* monoclinic NiP2 in C2/c, No. 15: r2SCANh band gap calculated with the r2SCANh hybrid functional 1.12 eV [observed: optical gap 0.73 eV (300 K, direct)]
* ordered VBr2.5Cl0.5 in Cm, No. 8: r2SCANh band gap calculated with the r2SCANh hybrid functional 1.67 eV, ΔE_g (smallest vertical gap minus band gap, r²SCANh) 0.00 eV
* BiCrO3 in Pnma: r2SCANh band gap calculated with the r2SCANh hybrid functional 3.14 eV [observed: BiCrO3 (monoclinic distorted perovskite, C2/c): band gap 1.4 eV (powder, soft X-ray emission and absorption)]
* Cs2CoCl5 in P4/mmm, No. 123: r2SCANh band gap calculated with the r2SCANh hybrid functional 1.66 eV, ΔE_g (smallest vertical gap minus band gap, r²SCANh) 0.03 eV